First-principles data

Q: What does r2SCAN give for Ca substituting for Sr in GaAg2Sr in R-3m, rhombohedral (12.5% Ca-doped)?
A: The a is 4.571 Å, the unit-cell edge length c is 16.02 Å, the ⟨dNN⟩ (dopant site, 14-fold coordination) is 3.504 Å and the relative change in volume per atom is -1.065 %.

Q: What does PBEsol give for Se substituting for S (site 5 of 6) in Zn2HgS3 in P3m1, trigonal (1/18 substitution)?
A: The substitutional energy is 0.3 eV.

Q: What does rev-vdW-DF2 give for a freestanding sheet of SnTaS3Se in Pm, monoclinic (2 monolayers)?
A: The work function φ is 5.6 eV.

Q: What does PBE+D3(BJ) give for Sb6Te5Se in P3m1?
A: The crystallographic density Dx is 6.600 g/cm^3, the avg. NN distance rNN is 3.000 Å, the a is 4.262 Å, the unit-cell edge length c is 23.15 Å and the average distance between Sb and its 3 nearest neighbours is 2.974 Å.

Task: estimate the HSE06 result for BiSbSTe2 in R3m, rhombohedral.
Answer: calculated energy gap 0.7 eV

Q: What does MACE-MPA-0 (machine-learned potential) give for In2Sc3YP6 in C2/m, monoclinic?
A: The volume is 21 A^3/atom.

Task: estimate the PET-MAD-S 1.6 (machine-learned potential) result for ordered In0.75Al0.25P in P3m1, trigonal.
Answer: volume 24 A^3/atom

Q: What does Stillinger-Weber (force field) give for Zn3CdSe2STe in Cmm2, orthorhombic?
A: The VRH shear modulus G is 32.77 GPa, the Young's modulus (Voigt–Reuss–Hill average) is 85.54 GPa, the Γ-point frequency of the computational cell's topmost phonon branch is 416.7 cm^-1 and the excess enthalpy over a mechanical mixture of Pmm2 CdZn3Se3Te and Pmm2 CdZn3S3Te is 0.377 meV/atom.

Task: estimate the r2SCAN result for Pd substituting for Pt in Pt3NaB in P6/mmm, hexagonal (1/18 substitution).
Answer: DOS near EF (about ±0.4 eV) 0.271 states/eV per atom

Task: estimate the PBEsol result for Mn substituting for Ta in TaVC2 in I41/amd, tetragonal (1/8 substitution).
Answer: DOS near EF (about ±0.4 eV) 0.514 states/eV per atom, spin polarisation of the electronic states near the Fermi level 2.22 %, total spin moment ms of the cell 2.204 μ_B and largest atomic spin magnetic moment 1.853 μ_B

Task: estimate the PBE result for the (1 0 0) face of Al2NiNb in I-4m2, tetragonal (3.8 Å slab).
Answer: avg. NN distance rNN 2.538 Å, film thickness (nucleus to nucleus) 2.749 Å and shortest interatomic distance 2.487 Å

Q: What does PBE+D3(BJ) give for a freestanding sheet of Sb2SeTe2 in R3m, rhombohedral (2 monolayers)?
A: The avg. NN distance rNN is 2.951 Å, the thickness t measured between outermost atomic centres is 17.04 Å and the mean interlayer distance is 9.787 Å.

Task: estimate the PBE result for the (0001) face of CrSi2-type TaGe2 (17.9 Å slab) (remark: doubtful: it includes the strain energy of another functional's geometry).
Answer: γ_surf 1.6 J/m2

Task: estimate the MACE-MPA-0 (machine-learned potential) result for BiPO4 in Cmcm, orthorhombic.
Answer: ΔEf -2.1 eV/atom
Measurements on BiPO4 (monoclinic, P21/c) find a formation enthalpy of -1173 kJ/mol, or -2.026 eV/atom.

Task: estimate the rSCAN result for a neutral Ru-on-Sn antisite in SnCoRu2 in Fm-3m, cubic (32-atom supercell, referenced to the pure elements) (remark: doubtful: it includes the strain energy of another functional's geometry).
Answer: formation energy 1.7 eV

Task: estimate the LDA result for NiIrSi2 in Pmc21, orthorhombic.
Answer: DOS near EF (about ±0.2 eV) 0.339 states/eV per atom

Q: What does PET-MAD-S 1.6+D3(BJ) (machine-learned potential) give for As2S3 in C2/m (remark: doubtful: it relaxed to a cell whose proportions differ from the given one's by over 8%)?
A: The volume is 22 A^3/atom.
Measurements on As2S3 (P21/c) find a volume of 23.14 Å³/atom (diffraction).

Task: estimate the r2SCAN+rVV10 result for the (11-20) face of Zn4SSe2Te in P3m1, trigonal (6.1 Å slab).
Answer: E_vac − E_VBM 6.0 eV

Task: estimate the LDA result for the (010) surface of HfPtSi in Pnma (7.8 Å film) (remark: doubtful: it includes the strain energy of another functional's geometry).
Answer: γ_surf 2.8 J/m2

Q: What does vdW-DF-cx give for a freestanding sheet of NbAlN2Br2 in Pm, monoclinic (1 ML) (remark: doubtful)?
A: The E_vac − E_VBM is 5.6 eV.

Q: What does PBE+D3(BJ) give for Ga substituting for Ge in rhombohedral CsGeBr3 in R3m (1 in 7) (remark: doubtful: it includes the strain energy of another functional's geometry)?
A: The substitutional energy is 0.0 eV.

Q: What does LDA give for the (010) surface of Li2VMoO4 in C2/m (4.1 Å film)?
A: The magnetization M is 0.1 Bohr magnetons per atom.

Q: What does PBE0@PBE give for rutile SnO2?
A: The calculated width of the largest electronic gap close to EF is 3.486 eV and the calculated ε(lowest unoccupied) − ε(highest occupied) is 3.486 eV.
Experimentally, it has a band gap of 3.5 eV (n-type electrode).

Task: estimate the LDA result for Si7C in R3.
Answer: ΔEf 0.3 eV/atom